Simulation summary

SevenNet-l3i5 (machine-learned potential) predicts that Na2TaNbO6 (space group C2) has a ΔHf of -2.50 eV atom⁻¹.
r²SCAN predicts that PbSi4C5 (space group No. 160) has a ΔHf of 0.17 eV atom⁻¹.
PET-OMat-S (machine-learned potential) predicts that Sn2TaTe6 (space group No. 164) (remark: doubtful: it includes the strain energy of another functional's geometry) has a ΔHf of -0.12 eV atom⁻¹.
PBE predicts that CoSBr (space group No. 59) (remark: doubtful: it includes the strain energy of another functional's geometry) has a ΔHf of -0.48 eV atom⁻¹.
revPBE gives PtNa4O4 (space group No. 87) (remark: doubtful: it includes the strain energy of another functional's geometry) a ΔHf of -1.06 eV atom⁻¹.
PBE predicts that NiMoSi (space group No. 216) (remark: doubtful: it includes the strain energy of another functional's geometry) has a ΔHf of 0.02 eV atom⁻¹.
rev-vdW-DF2 gives PbSnSeTe (space group No. 31) a ΔHf of -0.38 eV atom⁻¹.
PBE gives Tm2Co3Al9 (space group Cmcm) a ΔHf of -0.56 eV atom⁻¹.
PBEsol gives NbV4N5 (space group No. 166) a ΔHf of -1.18 eV atom⁻¹.
PBE+D3(BJ) gives epsilon-bismuth oxide (remark: doubtful: it includes the strain energy of another functional's geometry) a ΔHf of -1.20 eV atom⁻¹. In experiments on Bi2O3 (monoclinic, P21/c), the formation enthalpy is -574 kJ/mol (298 K).
PBEsol gives NaLaHf2O6 (space group P4/mmm) a ΔHf of -3.33 eV atom⁻¹.
PET-OMat-S (machine-learned potential) predicts that NiPdCoFe (space group No. 47) has a ΔHf of -0.03 eV atom⁻¹.
r²SCAN gives TaSiC2 (space group No. 160) (remark: doubtful: it includes the strain energy of another functional's geometry) a ΔHf of -0.02 eV atom⁻¹.
WC gives Al4PAsSb2 (space group I-4) a ΔHf of -0.31 eV atom⁻¹.
PBE gives YGaSc2N4 (space group No. 44) (remark: doubtful: it includes the strain energy of another functional's geometry) a ΔHf of -1.50 eV atom⁻¹.
PBE gives Ag2AuSb2 (space group No. 41) (remark: doubtful: it includes the strain energy of another functional's geometry) a ΔHf of 0.16 eV atom⁻¹.
MACE-MPA-0 (machine-learned potential) predicts that GaAgK2H6 (space group No. 225) has a ΔHf of -0.11 eV atom⁻¹.
PW91 gives ordered Ge0.875Si0.125 (space group No. 156) (remark: doubtful: it includes the strain energy of another functional's geometry) a ΔHf of 0.03 eV atom⁻¹.
PBEsol gives WTiN2 (space group P-3m1) a ΔHf of -1.12 eV atom⁻¹.
PBE predicts that HfNbN2 (space group P4/mmm) has a ΔHf of -1.38 eV atom⁻¹.
r²SCAN predicts that Pd2AgCo2Si5 (space group No. 99) has a ΔHf of -0.06 eV atom⁻¹.
r²SCAN+rVV10 gives TiSn3S8 (space group P-3m1) (remark: doubtful: it includes the strain energy of another functional's geometry) a ΔHf of -0.82 eV atom⁻¹.
MS2 gives Ag3Cl2Br (space group No. 187) a ΔHf of -0.32 eV atom⁻¹.
optB88-vdW predicts that Sn3Pb2BaO9 (space group No. 123) has a ΔHf of -1.90 eV atom⁻¹.
PBEsol predicts that low quartz (silica) has a ΔHf of -2.88 eV atom⁻¹. In the lab, it shows a formation enthalpy of -910.7 kJ/mol (alpha quartz, single crystal, 298.15 K).
LDA gives AlNaS2 (space group No. 141) a ΔHf of -1.20 eV atom⁻¹.
PBE+D3 predicts that wurtzite InAs (space group P63mc) has a ΔHf of -0.23 eV atom⁻¹. As measured, InAs (F-43m) has a formation enthalpy of -60 kJ/mol (at 298 K, by tin solution calorimetry).
PET-OMat-S (machine-learned potential) predicts that ordered EuHg0.5Cd0.5 (space group No. 225) has a ΔHf of -0.48 eV atom⁻¹.
optB88-vdW gives TiMo3N4 (space group No. 166) (remark: doubtful: it includes the strain energy of another functional's geometry) a ΔHf of -0.73 eV atom⁻¹.
MACE-MPA-0 (machine-learned potential) gives La4P2S3 (space group No. 187) a ΔHf of -1.62 eV atom⁻¹.
LDA gives Re2O4Cl5 (space group No. 1) (remark: doubtful: it includes the strain energy of another functional's geometry) a ΔHf of -1.31 eV atom⁻¹.
BLYP predicts that ZrHfSrBaO6 (space group No. 47) (remark: doubtful: it includes the strain energy of another functional's geometry) has a ΔHf of -3.55 eV atom⁻¹.